{"compound": "α-AlCl4Cu", "system": "sheared by +1.5% between the [001] and [110] axes", "method": "PBEsol", "remark": "without LO-TO splitting", "maximum zone-center phonon frequency (no LO-TO splitting) [cm^-1]": 500}
{"compound": "rocksalt HNa", "system": "+2.4% axial strain in the [001] direction", "method": "PBEsol", "remark": "without LO-TO splitting", "maximum zone-center phonon frequency (no LO-TO splitting) [cm^-1]": 547, "observed": "unstrained HNa (Fm-3m): highest zone-centre phonon 500.3 cm⁻¹ (powder, zone-centre TO phonon)"}
{"compound": "Ge9Si", "space_group": "Imm2", "method": "PET-OMat-S (machine-learned potential)", "remark": "without LO-TO splitting", "maximum zone-center phonon frequency (no LO-TO splitting) [cm^-1]": 371}
{"compound": "O2Zr", "space_group": "P42/nmc", "system": "(001)-plane biaxial strain: +2.4%", "method": "CHGNet 0.3.0 (machine-learned potential)", "remark": "without LO-TO splitting", "maximum zone-center phonon frequency (no LO-TO splitting) [cm^-1]": 605, "observed": "unstrained O2Zr (tetragonal, P42/nmc): highest zone-centre phonon 648 cm⁻¹ (powder, Raman spectroscopy)"}
{"compound": "IrLaPb3", "space_group": "I4mm", "method": "PET-MAD-S 1.6 (machine-learned potential)", "remark": "without LO-TO splitting", "maximum zone-center phonon frequency (no LO-TO splitting) [cm^-1]": 179}
{"compound": "HfO6Pb2Zr", "space_group": "P4mm", "method": "MACE-MPA-0 (machine-learned potential)", "remark": "without LO-TO splitting", "maximum zone-center phonon frequency (no LO-TO splitting) [cm^-1]": 726}
{"compound": "C2GePb3", "space_group": "Imm2", "method": "PET-OMat-S (machine-learned potential)", "remark": "without LO-TO splitting", "maximum zone-center phonon frequency (no LO-TO splitting) [cm^-1]": 447}
{"compound": "As4GaIn3", "space_group": "P-43m", "method": "revPBE+D3", "remark": "doubtful; without LO-TO splitting", "maximum zone-center phonon frequency (no LO-TO splitting) [cm^-1]": 225}
{"compound": "AgMnP", "space_group": "P-62m", "method": "MACE-MPA-0 (machine-learned potential)", "remark": "without LO-TO splitting", "maximum zone-center phonon frequency (no LO-TO splitting) [cm^-1]": 283}
{"compound": "LaNaO6Sn2", "space_group": "Fm-3m", "method": "MACE-MPA-0+D3(BJ) (machine-learned potential)", "remark": "without LO-TO splitting", "maximum zone-center phonon frequency (no LO-TO splitting) [cm^-1]": 838}
{"compound": "Be4SSe3", "space_group": "P-43m", "method": "GFN1-xTB (tight binding)", "remark": "without LO-TO splitting", "maximum zone-center phonon frequency (no LO-TO splitting) [cm^-1]": 637}
{"compound": "InGaS2", "space_group": "P63mc", "method": "PBE+D3(BJ)", "remark": "without LO-TO splitting", "maximum zone-center phonon frequency (no LO-TO splitting) [cm^-1]": 329}
{"compound": "AsCeCrS", "space_group": "P4/nmm", "method": "PET-OMat-S (machine-learned potential)", "remark": "without LO-TO splitting", "maximum zone-center phonon frequency (no LO-TO splitting) [cm^-1]": 312}
{"compound": "BaCaS6W2", "space_group": "P4/mmm", "method": "SevenNet-l3i5 (machine-learned potential)", "remark": "without LO-TO splitting", "maximum zone-center phonon frequency (no LO-TO splitting) [cm^-1]": 510}
{"compound": "CuAu-type BiNa", "method": "SevenNet-l3i5 (machine-learned potential)", "remark": "without LO-TO splitting", "maximum zone-center phonon frequency (no LO-TO splitting) [cm^-1]": 122}
{"compound": "CN3Ti4", "space_group": "Pm-3m", "method": "PBEsol", "remark": "without LO-TO splitting", "maximum zone-center phonon frequency (no LO-TO splitting) [cm^-1]": 624}
{"compound": "GeSiSn2", "space_group": "P-4m2", "system": "at 6 GPa", "method": "LDA", "remark": "without LO-TO splitting", "maximum zone-center phonon frequency (no LO-TO splitting) [cm^-1]": 380}
{"compound": "Li2MgZrO4", "space_group": "I-4m2", "system": "+1.6% uniaxial strain along [001]", "method": "r2SCAN", "remark": "without LO-TO splitting", "maximum zone-center phonon frequency (no LO-TO splitting) [cm^-1]": 548}
{"compound": "Ge2Sb2Se2Te3", "space_group": "Cm", "method": "SevenNet-l3i5 (machine-learned potential)", "remark": "without LO-TO splitting", "maximum zone-center phonon frequency (no LO-TO splitting) [cm^-1]": 186}
{"compound": "GeN8Si5", "space_group": "R-3m", "system": "(0001)-plane biaxial strain: -2%", "method": "PBEsol", "remark": "without LO-TO splitting", "maximum zone-center phonon frequency (no LO-TO splitting) [cm^-1]": 980}
{"compound": "As3Ga4Sb", "space_group": "Amm2", "method": "PBEsol", "remark": "without LO-TO splitting", "maximum zone-center phonon frequency (no LO-TO splitting) [cm^-1]": 255}
{"compound": "Zr5NbC3N3", "space_group": "P3m1", "method": "MACE-MPA-0 (machine-learned potential)", "remark": "without LO-TO splitting", "maximum zone-center phonon frequency (no LO-TO splitting) [cm^-1]": 558}
{"compound": "CoRuSi4", "space_group": "R-3m", "method": "PET-OMat-S (machine-learned potential)", "remark": "without LO-TO splitting", "maximum zone-center phonon frequency (no LO-TO splitting) [cm^-1]": 335}
{"compound": "NiAs-type AlP", "space_group": "P63/mmc", "system": "(0001) plane strained biaxially by +1%, remaining dimensions unchanged", "method": "PBE", "remark": "without LO-TO splitting", "maximum zone-center phonon frequency (no LO-TO splitting) [cm^-1]": 431}
{"compound": "BiSn", "space_group": "I-4m2", "system": "(100)-plane biaxial strain: +2.4%", "method": "PBE", "remark": "without LO-TO splitting", "maximum zone-center phonon frequency (no LO-TO splitting) [cm^-1]": 81}
{"compound": "AlZn2Zr", "space_group": "P4/mmm", "method": "PBEsol", "remark": "without LO-TO splitting", "maximum zone-center phonon frequency (no LO-TO splitting) [cm^-1]": 323}
{"compound": "ScGaO3", "space_group": "R32", "system": "on the lattice of ScAlO3", "method": "PBE", "remark": "without LO-TO splitting", "maximum zone-center phonon frequency (no LO-TO splitting) [cm^-1]": 688}
{"compound": "AlSb", "space_group": "F-43m", "method": "PBE+D3(BJ)", "remark": "without LO-TO splitting", "maximum zone-center phonon frequency (no LO-TO splitting) [cm^-1]": 320, "observed": "highest zone-centre phonon 319 cm⁻¹ (infrared reststrahlen reflectivity)"}
{"compound": "delta-H2Ti", "system": "+1.2% axial strain in the [111] direction", "method": "PET-MAD-S 1.6 (machine-learned potential)", "remark": "without LO-TO splitting", "maximum zone-center phonon frequency (no LO-TO splitting) [cm^-1]": 1328}
{"compound": "InTe", "space_group": "Fm-3m", "system": "-3.6% biaxial strain in the (001) plane, other dimensions held", "method": "PBEsol", "remark": "without LO-TO splitting", "maximum zone-center phonon frequency (no LO-TO splitting) [cm^-1]": 126}
{"compound": "BiCl4Na", "system": "sheet", "method": "PBEsol", "remark": "without LO-TO splitting", "maximum zone-center phonon frequency (no LO-TO splitting) [cm^-1]": 248}
{"compound": "SSeW", "system": "sheet", "method": "LDA", "remark": "without LO-TO splitting", "maximum zone-center phonon frequency (no LO-TO splitting) [cm^-1]": 424}